DFT results

When orthorhombic SiTiN in No. 31 is calculated with PBEsol, the net moment is 0.2 μB per atom.
When SrCaTiMnO6 in Pmmm (+0.75% biaxial strain in the (001) plane) is calculated with PET-OMat-S (machine-learned potential), the volume is 12 Å³ per atom.
We ran PET-OMat-S (machine-learned potential) on monoclinic ordered Si₀.₅Ge₂.₅N₄ in No. 6 (-0.75% biaxial strain in the (010) plane) and found that its energy relative to the unstrained cell is 1.801 meV/atom and its mean in-plane stress, positive in tension is -3.130 GPa.
When trigonal Hf₂ZrSe₄Te₂ in No. 156 (+2% biaxial strain in the (0001) plane, other dimensions held) is calculated with rev-vdW-DF2, the density of states within about 0.2 eV of the Fermi level is 0.212 states/eV per atom, the energy relative to the unstrained cell is 7.858 meV/atom and the mean in-plane stress, positive in tension is 2.237 GPa.
When orthorhombic CoAl₇ in No. 47 is calculated with MACE-MPA-0 (machine-learned potential), the bulk modulus is 97 GPa.
We ran EAM (force field) on Fe2PtNi in Cmmm and found that its lowest optical phonon at the zone centre (negative if imaginary) is 89.62 cm⁻¹.
When orthorhombic HfSO₅ in No. 62 is calculated with PBE, the energy of formation is -2.3 eV per atom.
We ran PBE on monoclinic ordered Ge₀.₇₅Si₀.₂₅O₂ in No. 10 and found that its density is 5.556 g/cm³, its mean distance to the nearest neighbour is 1.854 Å, its lattice constant a is 4.420 Å, its lattice constant b is 2.852 Å, its lattice constant c is 8.866 Å and its β of the conventional cell is 90.40 °.
When cubic Be₃Mn in No. 221 is calculated with PBEsol (remark: without LO-TO splitting), the top optical phonon is 594 cm⁻¹.
When tetragonal ordered Mg₀.₅Zn₀.₅O in No. 115 (+2.4% biaxial strain in the (001) plane) is calculated with PBEsol, the calculated smallest direct gap is 1.887 eV. Experiment gives Mg0.5Zn0.5O (alloy, P63mc) a band gap of 4.5 eV (film).
We ran PBE on tetragonal ZrNbN₂ in No. 123 (-1% uniaxial strain along [110]) and found that its density of states within about 0.2 eV of the Fermi level is 0.449 states/eV per atom, its energy relative to the unstrained cell is 1.930 meV/atom and its uniaxial stress, positive in tension is -5.754 GPa.
We ran PBE on orthorhombic Co₂PdNi in No. 65 (remark: doubtful: it includes the strain energy of another functional's geometry) and found that its energy of formation is 0.1 eV per atom.
We ran LDA on hexagonal MgIn₂SiO₆ in No. 187 (on the lattice of CdIn2SiO6) (remark: doubtful) and found that its density of states within about 0.2 eV of the Fermi level is 0.028 states/eV per atom.
When MgGa2GeN4 in Pmm2 is calculated with PBEsol+D3, the lowest optical phonon at the zone centre (negative if imaginary) is 132.1 cm⁻¹.
When tetragonal LaTiO₂S in No. 123 is calculated with RPBE, the density of states within about 0.2 eV of the Fermi level is 0.388 states/eV per atom.
We ran PET-OMat-S (machine-learned potential) on cuprite-type Ag₂O (+0.8% uniaxial strain along [110]) (remark: without LO-TO splitting) and found that its top optical phonon is 529 cm⁻¹. In experiments on unstrained Ag2O (Pn-3m), the highest zone-centre phonon is 540 cm⁻¹ (powder, 300 K, far-infrared absorption).